Calculated properties

[HSEsol] InGa3P2Sb2 (space group Pm): Debye temperature from elastic wave velocities = 304.8 K
[LDA] yttrium tin sulfide (Y2SnS4) (space group No. 12): Debye temperature from elastic wave velocities = 285.8 K
[PBEsol] CdZn7S4Se4 (space group No. 156): Debye temperature from elastic wave velocities = 288.2 K
[PBE0] Mg2ZnCdTi2O8 (space group No. 44): Debye temperature from elastic wave velocities = 549.2 K
[PBEsol] In6NP5 (space group No. 25): Debye temperature from elastic wave velocities = 296.8 K
[PBEsol] Ti2WIn intermetallic (space group No. 123): Debye temperature from elastic wave velocities = 351.7 K
[HSE12s] Hf2VAu intermetallic (space group No. 123): Debye temperature from elastic wave velocities = 220.6 K
[PBEsol] HfInSn intermetallic (space group No. 63): Debye temperature from elastic wave velocities = 259.2 K
[PBEsol] HfTaNb (space group P3m1): Debye temperature from elastic wave velocities = 239.6 K [lab value: HfTaNb (alloy, Im-3m): Debye temperature 189 K (calorimetric, relaxation calorimetry)]
[PBEsol] rhodium aluminum sulfide (RhAl3S6) (space group No. 148): Debye temperature from elastic wave velocities = 478.4 K
[PBEsol] LaInSe2 (space group P21) (remark: doubtful: it relaxed to a cell whose proportions differ from the given one's by over 8%): Debye temperature from elastic wave velocities = 255.6 K
[HSE06] ruthenium aluminum germanide (Ru4Al3Ge) (space group No. 47): Debye temperature from elastic wave velocities = 531.4 K
[BEEF-vdW] NiIn2 (space group P4/mmm): Debye temperature from elastic wave velocities = 246.4 K
[MACE-MPA-0 (machine-learned potential)] Ag2FeSiS4 (space group Fmm2): Debye temperature from elastic wave velocities = 231.4 K
[PBEsol] indium gallium aluminum phosphide (InGa2AlP4) (space group No. 82): Debye temperature from elastic wave velocities = 402.8 K
[PBEsol] CoMgSb (space group F-43m): Debye temperature from elastic wave velocities = 350.5 K
[SevenNet-l3i5 (machine-learned potential)] LiAlSnPbO6 (space group No. 146): Debye temperature from elastic wave velocities = 458.8 K
[PBEsol] ScAl3Ga2N6 (space group P3m1): Debye temperature from elastic wave velocities = 668.1 K
[HSE06] Mg2AgInSe4 (space group I-42m): Debye temperature from elastic wave velocities = 210.6 K
[r2SCAN] CrAs2 (space group Pnnm) (remark: not the ground state; doubtful: it relaxed to a cell whose proportions differ from the given one's by over 8%): Debye temperature from elastic wave velocities = 388.6 K
[PBEsol] NbPt2Ni intermetallic (space group No. 119): Debye temperature from elastic wave velocities = 354.2 K
[SevenNet-l3i5 (machine-learned potential)] In2Al2GaN4As (space group No. 44): Debye temperature from elastic wave velocities = 404.7 K
[PBEsol] Sc3Al3N2O6 (space group No. 12): Debye temperature from elastic wave velocities = 638.9 K
[HSE06] potassium aluminum hydride (K2AlH5) (space group No. 123): Debye temperature from elastic wave velocities = 421.8 K
[HSEsol] zirconium cobalt silicide (ZrCoSi2) (space group No. 166): Debye temperature from elastic wave velocities = 576.9 K
[MACE-MPA-0 (machine-learned potential)] rubidium iron ruthenium oxide (Rb2FeRuO6) (space group No. 160): Debye temperature from elastic wave velocities = 294.8 K
[GFN1-xTB (tight binding)] Al4GaP4As (space group No. 44): Debye temperature from elastic wave velocities = 421.0 K
[PBEsol] iridium silicide (IrSi2) (space group No. 64): Debye temperature from elastic wave velocities = 407.1 K
[PBEsol] PdAg intermetallic (space group No. 187): Debye temperature from elastic wave velocities = 291.7 K
[PBEsol] Cd3ZnSeTe3 (space group No. 160): Debye temperature from elastic wave velocities = 176.9 K
[PBEsol] Na2Be2PAs (space group No. 187): Debye temperature from elastic wave velocities = 474.1 K
[r2SCAN] calcium magnesium arsenide (CaMg5As4) (space group No. 164): Debye temperature from elastic wave velocities = 358.6 K